DFT results

| Formula | Space group | Case | Functional | Calculated band gap [eV] | measured |
|---|---|---|---|---|---|
| monoclinic As4S3Se3 | Cm | - | LDA | 0.69 | As4S3Se3 (amorphous): optical gap = 2.0 eV |
| trigonal InGa3SeS3 | P3m1 | -2% uniaxial strain along [0001] | r²SCAN0 | 2.82 | - |
| rhombohedral HfSiC2 | R3m | at 3 GPa | HSE06@PBE | 2.06 | - |
| orthorhombic SrCu2O3 | Cmmm | - | PBEsol | 0.00 | - |
| GaS | - | freestanding sheet | HSE06 | 3.13 | - |
| cubic SrSnO3 | - | - | TPSS | 1.31 | SrSnO3 (Pnma): band gap = 3.9 eV (powder, 295 K, UV-Vis-NIR reflectance) |
| monoclinic Al3As2Sb | Cm | - | PBE0@PBE | 2.39 | - |
| monoclinic W3MoSe6Te2 | Pm | - | HSEsol | 1.29 | - |